r2SCAN run on SnSF2 [P4/mmm] finished: bulk modulus = 69 GPa
PBE run on SrPbPI [Pmm2] finished: density = 4.127 g/cm³, mean distance to the nearest neighbour = 2.908 Å, lattice constant a = 4.321 Å, lattice constant b = 4.978 Å, lattice constant c = 8.470 Å, mean distance from the Sr site to its 4 nearest neighbours = 3.081 Å
r2SCAN run on LiCl [P63mc] finished: formation energy = -2.06 eV/atom; vs measured: LiCl (Fm-3m): formation enthalpy -408.27 kJ/mol (powder, 298.15 K, solution calorimetry)
rev-vdW-DF2 run on MnSeO4 [Cmcm] finished: volume = 13.1 Å³/atom; vs measured: MnSeO4 (Pnma): volume 13.39 Å³/atom (diffraction)
optB88-vdW run on GaAlAsP [Pm] finished: mean electron effective mass = 0.31 m_e
PBE run on PtNi3Si4 [Pm], +0.5% biaxial strain in the (001) plane finished: density of states within about 0.2 eV of the Fermi level = 0.282 states/eV per atom, energy relative to the unstrained cell = 0.534 meV/atom, mean in-plane stress, positive in tension = 1.395 GPa
PBE run on SnGe2Te3 [C2/m] finished: formation energy = -0.14 eV/atom
PBEsol run on B2NP [R3m], +1.6% uniaxial strain along [0001] finished: mean transverse strain = -0.243 %
PBEsol run on Al2InGa3As6 [P31m], -0.8% biaxial strain in the (0001) plane finished: hole mass (harmonic mean over directions) = 0.123 m_e, energy relative to the unstrained cell = 1.465 meV/atom, mean in-plane stress, positive in tension = -1.260 GPa
PBE+D3(BJ) run on AuBiO2 [P4mm] finished: formation energy = -0.31 eV/atom
PET-OMat-S (machine-learned potential) run on Cd2ZnS3 [I-4m2], +3% biaxial strain in the (001) plane finished: energy relative to the unstrained cell = 7.388 meV/atom, mean in-plane stress, positive in tension = 1.595 GPa
MACE-MPA-0 (machine-learned potential) run on YSc2InN4 [I-4m2] finished: shear modulus (Hill average) = 123.7 GPa, Young's modulus (Hill average) = 302.5 GPa, elastic constant C11 = 342.8 GPa, elastic constant C12 = 100.5 GPa, elastic constant C13 = 111.9 GPa, elastic constant C33 = 305.4 GPa
rVV10 run on 2H-WTe2 [P6_3/mmc], +1.5% uniaxial strain along [1-100] finished: theoretical band gap = 0.77 eV; vs measured: WTe2 (1T' monolayer, Pmn21): band gap 0.06 eV (monolayer, film, ARPES)
PBE run on CsReS4 [I4_1/amd] finished: formation energy = -0.65 eV/atom
LDA run on Mn3Ni3SbP2 [P-6] finished: net magnetic moment = 0.89 μB/atom
PBEsol run on Ta2MoCo9 [R3m], -0.8% biaxial strain in the (0001) plane finished: volume = 11.2 Å³/atom
r²SCAN+D3(BJ) run on ordered MoS0.5Se1.5 [Pmn2_1] finished: hole mass (harmonic mean over directions) = 0.864 m_e
PBEsol run on Na3Cl2Br [P-6m2] finished: formation energy = -1.75 eV/atom
PBEsol run on SrC2N2S2 [C2/c] (remark: doubtful) finished: hole mass (harmonic mean over directions) = 1.530 m_e
HSE06 run on LiMnO2 [P-1], -4.5% biaxial strain in the (001) plane, other dimensions held finished: largest spin moment on one atom = 3.662 μB; vs measured: unstrained LiMnO2 (Pmmn): ordered moment 3.69 μB (for Mn, 11 K, neutron powder diffraction)
r2SCAN run on Mg2CdZn3O6 [Cm], -2.25% uniaxial strain along [001] (remark: doubtful: two programs disagree under PBEsol) finished: hole mass (harmonic mean over directions) = 0.915 m_e
MACE-MPA-0 (machine-learned potential) run on RuNiSi4 [P4/mmm] (remark: doubtful: it relaxed to a cell whose proportions differ from the given one's by over 8%) finished: lowest optical phonon at the zone centre (negative if imaginary) = 93.12 cm⁻¹
SevenNet-0+D3(BJ) (machine-learned potential) run on MnCl2 [P4_2/nmc] (remark: not the ground state; doubtful: it relaxed to a cell whose proportions differ from the given one's by over 8%) finished: elastic constant C44 = 8.15 GPa, Poisson's ratio (Hill average) = 0.362
PBEsol run on NbW2Si6 [Fmmm], -1% uniaxial strain along [001] finished: theoretical band gap = 0.00 eV
PBEsol+D3(BJ) run on In2GaAlS5O [Cm] (remark: doubtful: it includes the strain energy of another functional's geometry) finished: formation energy = -0.95 eV/atom
MACE-MPA-0 (machine-learned potential) run on TiTa2C2Si [P-3m1] (remark: without LO-TO splitting) finished: highest zone-center phonon frequency = 579 cm-1
RPBE run on B2 AuZn finished: density of states within about 0.2 eV of the Fermi level = 0.246 states/eV per atom, shear modulus (Hill average) = 17.67 GPa, Young's modulus (Hill average) = 50.13 GPa, elastic constant C11 = 107.7 GPa, elastic constant C12 = 99.25 GPa, elastic constant C44 = 40.81 GPa; vs measured: C11 147.4 GPa (single crystal, experiment), C12 133.9 GPa (single crystal, experiment), C44 66.6 GPa (single crystal, 0 K, resonant ultrasound spectroscopy)
PBE0 run on ScLuO3 [I4/mcm] finished: theoretical smallest direct gap = 3.694 eV
LDA run on GeSiS2Se2 [P1], P1 order with 58% unlike pairs (remark: doubtful) finished: hole mass (harmonic mean over directions) = 0.496 m_e
PET-OMAD-S (machine-learned potential) run on rutile HfO2 [P4_2/mnm], started as rutile finished: energy relative to the Pa-3 structure = -94.61 meV/atom
rSCAN run on BaGe [Cmcm] (remark: doubtful: it includes the strain energy of another functional's geometry) finished: formation energy = -0.66 eV/atom
HSE06@PBE run on Hf2SiN4 [Cc], on the lattice of Ge2SiN4 finished: theoretical smallest direct gap = 1.718 eV